Calculated properties

When Cs2S (P63/mmc, hexagonal) is calculated with PBEsol, the volume is 36 Å³ per atom. Experimentally, Cs2S (Pnma) has a volume of 39.93 Å³/atom (diffraction).

We ran PET-MAD-S 1.6 (machine-learned potential) on ordered Ge0.625Si0.375 (P3m1, trigonal) (+0.5% (0001) biaxial strain) and found that its volume is 22 Å³ per atom.

We ran PET-MAD-S 1.6 (machine-learned potential) on wurtzite MgTe (P63mc, hexagonal) (-2.4% (0001) biaxial strain) and found that its volume is 33 Å³ per atom. Experiment gives unstrained MgTe (P63mc) a volume of 33.00 Å³/atom (diffraction).

We ran PBE+D3(BJ) on SnGe2Si3N8 (Pm, monoclinic) (-2% strain applied along the [001] axis) and found that its volume is 12 Å³ per atom.

We ran PBEsol on LaPt2GeGa (Pmm2) and found that its volume is 19 Å³ per atom.

We ran SevenNet-0 (machine-learned potential) on Sr2HfSnO6 (P4/m) (-0.8% uniaxial strain along [100]) and found that its volume is 14 Å³ per atom.

When cubic perovskite KFeF3 is calculated with PBE (remark: not the ground state), the volume is 14 Å³ per atom. As measured, KFeF3 (Pm-3m) has a volume of 13.98 Å³/atom (diffraction).

We ran PBEsol on NbFeSb (F-43m, cubic) and found that its volume is 17 Å³ per atom.

We ran SevenNet-0 (machine-learned potential) on HfSn3S8 (P-4m2) and found that its volume is 23 Å³ per atom.

We ran LDA on Cu2S (Pn-3m, cubic) (+3% (001) biaxial strain) and found that its volume is 19 Å³ per atom. When unstrained Cu2S (P43212) is measured, the volume is 15.02 Å³/atom (diffraction).

When In3Ga4P7 (R3m, rhombohedral) (-3% (0001) biaxial strain) is calculated with PET-OMat-S (machine-learned potential), the volume is 22 Å³ per atom.

We ran PBE on ordered AlP0.25As0.75 (Amm2, orthorhombic) (+1.5% (001) biaxial strain) and found that its volume is 23 Å³ per atom.